DFT results

formula; space group; method; average volume per atom [A^3/atom]; measured
MnSe; R-3m, #166; DFT-PBE; 19.7; MnSe (P63mc): volume 24.70 Å³/atom (diffraction)